{"formula": "tetragonal SiO2", "sg": "I-42d", "case": "antimony at the silicon position, 1 in 16", "xc": "PBEsol", "net spin moment of the cell [μB]": 1, "largest spin moment on one atom [μB]": 0.152}
{"formula": "B20 NiSi", "sg": "P213", "case": "palladium at the silicon position, 1 in 16", "xc": "HSE06", "density of states within about 0.4 eV of the Fermi level [states/eV per atom]": 0.211}
{"formula": "wurtzite BP", "sg": "P63mc", "case": "(10-10) surface, 16.5 Å film", "xc": "HSE06@PBE", "calculated smallest direct gap [eV]": 2.184, "measured": "BP (F-43m): smallest direct gap 4.25 eV (film, photo- and electroreflectance)"}
{"formula": "Cr2GaN MAX phase", "xc": "HSE06", "density of states within about 0.4 eV of the Fermi level [states/eV per atom]": 0.301, "spin polarisation near the Fermi level [%]": 34.29, "largest spin moment on one atom [μB]": 2.273, "measured": "ordered moment 1.56 μB (for Cr, 6 K, neutron powder diffraction)"}
{"formula": "cubic Ra2ZnTeO6", "sg": "Fm-3m", "case": "copper at the zinc position, 1 in 4", "xc": "r2SCAN", "net spin moment of the cell [μB]": 1, "largest spin moment on one atom [μB]": 0.619}
{"formula": "gamma′-GaSe", "sg": "R-3m", "case": "two-dimensional structure, 1 layer", "xc": "HSE06+D3", "electron affinity [eV]": 3.51, "measured": "GaSe (phase not stated): electron affinity 3.35 eV"}
{"formula": "orthorhombic Mo6Ag", "sg": "Fmmm", "xc": "r2SCAN+D3(BJ)-ATM", "volume [Å³ per atom]": 15.7}
{"formula": "trigonal NaAgMnTe2", "sg": "P3m1", "case": "arsenic at the tellurium position (next to 1 Ag and 3 Mn), 1 in 12", "xc": "LDA", "remark": "not the ground state", "net spin moment of the cell [μB]": 29, "largest spin moment on one atom [μB]": 4.645}
{"formula": "tetragonal V5Ga2Si", "sg": "I4/mcm", "xc": "HSE06", "bulk modulus [GPa]": 190}
{"formula": "rhombohedral Bi10Te3", "sg": "R-3m", "case": "neutral bismuth vacancy (site 2 of 5), 52-atom cell", "xc": "LDA", "density of states within about 0.4 eV of the Fermi level [states/eV per atom]": 0.269}
{"formula": "trigonal Cd4Hg2SeTe5", "sg": "P3m1", "case": "neutral tellurium antisite on the mercury site (next to 1 Se and 3 Te), 36-atom cell, from the pure elements", "xc": "PBEsol", "formation energy [eV]": 1.57}
{"formula": "hexagonal Ba4Rh2AuZn", "sg": "P-6m2", "case": "(11-20)-oriented surface, 9.0 Å film", "xc": "LDA", "density of states within about 0.2 eV of the Fermi level [states/eV per atom]": 0.693}